DFT results

As measured, AlGa3N4 (alloy, P63mc) has a band gap of 3.95 eV (film, 106 nm, 300 K, spectroscopic ellipsometry). AlGa3N4 (C2/m) was studied in HSE, where its calculated Eg^dir equals 3.003 eV.
O3Te (R-3c) (-4.5% biaxial strain in (0001), no Poisson relaxation) was studied in GGA-PBEsol, where its calculated Eg^dir equals 1.657 eV.
CdTe2Zn (P3m1) (+0.75% axial strain in the [11-20] direction) was studied in GGA-PBE, where its calculated Eg^dir equals 0.599 eV.
BeS3SeZn3 (P3m1) was studied in HSEsol, where its calculated Eg^dir equals 3.076 eV.
O8Pb5Zn3 (P4mm) was studied in PBE+D3, where its calculated Eg^dir equals 0.783 eV.
Within DFT-LDA, a 2D sheet of BN (+1.2% uniaxial strain along the shortest lattice vector) is found to have a calculated Eg^dir of 4.584 eV.
Ga2InP3 (P3m1) (-3.6% biaxial strain in (11-20), no Poisson relaxation) was studied in HSE06@PBE, where its calculated Eg^dir equals 1.765 eV.
In the lab, unstrained O2Si (P42/mnm) shows an optical gap of 8.75 eV (single crystal, 290 K, optical absorption threshold). Within PBE0@PBE, O2Si (P6422) (+4.5% (0001) biaxial strain) is found to have a calculated Eg^dir of 8.234 eV.
berlinite (AlPO4) (P3221) was studied in HSE06@PBE, where its calculated Eg^dir equals 7.702 eV.
Within GGA-PBEsol, O3S3Sc4 (P2/m) is found to have a calculated Eg^dir of 0.179 eV.
Experimentally, unstrained Cu2HgSe4Sn (tetragonal, I-42m) has a band gap of 0.17 eV. stannite Cu2HgSe4Sn (I-42m) (+4.5% axial strain along [001] at fixed cross-section) was studied in r²SCAN0, where its calculated Eg^dir equals 1.031 eV.
Within WC, Hg3Zn3SeTe5 (P3m1) (+0.5% biaxial strain in the (0001) plane) is found to have a calculated Eg^dir of 0.153 eV.